Calculated properties

r2SCAN meta-GGA run on Al2O3 in R3m, -3% biaxial strain in the (0001) plane finished: computed minimum direct energy gap = 5.714 eV [experiment: unstrained Al2O3 (R-3c): band gap 8.8 eV]
HSE06@PBE run on PbSe2O5 in P2_1/c, monoclinic, [010] axis strained uniaxially by -1.5% finished: computed minimum direct energy gap = 4.532 eV
GW (G0W0 from PBEsol) run on cubic GeTe in Fm-3m, cubic finished: computed minimum direct energy gap = 0.146 eV
HSE06@PBE run on ZrSnS4, sheet, +1.5% uniaxial strain in its plane, at right angles to a shortest lattice vector finished: computed minimum direct energy gap = 1.846 eV
DFT (PBE) run on AlIn2GaO6 in R3, rhombohedral finished: computed minimum direct energy gap = 2.240 eV
HSE06@PBE run on lanarkite (Pb2SO5), +2% equibiaxial strain in (001) finished: computed minimum direct energy gap = 4.426 eV
DFT (PBEsol) run on HfPtSi in F-43m, +1% biaxial strain in the (110) plane finished: computed minimum direct energy gap = 1.960 eV
AM05 run on GeSiN2O in Cm, monoclinic, -1.2% equibiaxial strain in (001) finished: computed minimum direct energy gap = 4.147 eV
GW (G0W0 from PBE) run on Mg4SeTe3 in P3m1, -1.5% biaxial strain in the (0001) plane, other dimensions held finished: computed minimum direct energy gap = 3.385 eV
r²SCAN+D3(BJ) run on antifluorite K2Te, under an applied pressure of 1 GPa finished: computed minimum direct energy gap = 2.897 eV
PBE0 run on BeSc2P2S in P-6m2, hexagonal finished: computed minimum direct energy gap = 2.691 eV
HSE03 run on Cd2BVO6 in R3, rhombohedral, using the Mg2BVO6 cell parameters finished: computed minimum direct energy gap = 3.754 eV
optB88-vdW run on MgCdS2 in P3m1, trigonal finished: computed minimum direct energy gap = 1.984 eV
HSE06@PBE run on orthorhombic ZnSiN2 in Pna21, +1.5% uniaxial strain along [100] finished: computed minimum direct energy gap = 5.184 eV
DFT-LDA run on In2GaAlS6 in Cm, monoclinic finished: computed minimum direct energy gap = 1.519 eV
DFT (PBE) run on ScAlN2 in P4/mmm, tetragonal, -2.4% equibiaxial strain in (100) finished: computed minimum direct energy gap = 0.490 eV
HSE06@PBE run on Ga2S2Te in I4_1md, tetragonal finished: computed minimum direct energy gap = 3.083 eV
rSCAN run on HfZrTiGeO8 in I-4, tetragonal, +2% equibiaxial strain in (001) finished: computed minimum direct energy gap = 3.536 eV
r2SCAN meta-GGA run on MgScS2I in I-4m2, tetragonal, +1.5% biaxial strain in (001), no Poisson relaxation finished: computed minimum direct energy gap = 2.457 eV
HSE06@PBE run on BeS in Fm-3m, cubic finished: computed minimum direct energy gap = 5.429 eV
DFT-LDA run on MgZn2O3 in P3m1, trigonal finished: computed minimum direct energy gap = 1.174 eV [experiment: MgZn2O3 (alloy, P63mc): band gap 3.99 eV (film, optical transmission)]
HSE06@PBE run on ZnSnO2 in P4mm, tetragonal finished: computed minimum direct energy gap = 2.424 eV
LAK run on SiGe5N8 in Pm finished: computed minimum direct energy gap = 3.466 eV
PBE+D3(BJ) run on CdHgS2 in R3m, rhombohedral, [11-20] axis strained by +1%, remaining dimensions unchanged (remark: doubtful: the gap is so narrow that the bands may be crossed or inverted) finished: computed minimum direct energy gap = 0.104 eV